DFT results

Within G0W0 with spin-orbit coupling, chalcopyrite BeGeP2 is found to have a theoretical E_gap of 1.78 eV. B2 NiZn was studied in DFT-r2SCAN, where its atomic volume equals 11.6 Å³/atom. As measured, it has a volume of 12.30 Å³/atom (diffraction).